DFT results

hcp elemental ruthenium(101̄0) surface (P6₃/mmc), 14.0 Å film by PBEsol -> WF 4.92 eV [experiment: work function = 4.6 eV (single crystal, (10-10) face, recommended from several methods)]
Mg₃Sn(0001) surface (P6₃/mmc), 12.9 Å film by r2SCAN -> WF 3.59 eV
Fe (elemental iron) (Fm3̄m), (0 0 1) facet, 9.1 Å film by PBE (remark: doubtful) -> WF 4.82 eV [experiment: Fe (bcc, Im-3m): work function = 4.68 eV (single crystal, (001) face)]
graphite (C) (P63/mmc), sheet, 3 layers by rev-vdW-DF2 (remark: doubtful) -> WF 4.47 eV [experiment: C (graphene monolayer, P63/mmc): work function = 4.65 eV (monolayer, ultraviolet photoemission spectroscopy)]
Co₃Al₈(1 0 0) surface (C2/m), 8.1 Å film by r2SCAN -> WF 3.95 eV
TiSi, (001) film, about 10 Å thick, with Al for the outermost Si by LDA -> WF 4.44 eV
Zr₂TiN₃(0 0 1) surface (I4/mmm), 6.8 Å film by PBEsol -> WF 2.25 eV
MgZn3O4 (Amm2), (010) surface, 3.9 Å film by PBE+D3(BJ) (remark: doubtful: the cell's symmetry or starting geometry may have kept it from a lower structure) -> WF 5.19 eV
Fe₂GaN(1 0 0) surface (P2₁), 4.1 Å film by PBEsol -> WF 4.40 eV
ordered Ca₀.₇₅Sr₀.₂₅(1 1 1) surface (Pm3̄m), 6.4 Å film by r2SCAN -> WF 2.87 eV
Ti₂IrCo₂Al(0 1 0) surface (Amm2), 3.8 Å film by PBEsol -> WF 4.14 eV
SiP (silicon monophosphide), neutral missing phosphorus atom (site 1 of 3) in a sheet, 36-atom cell by PBE+D4 (remark: doubtful: the k-mesh, or the interpolation on it, may be too coarse) -> WF 5.05 eV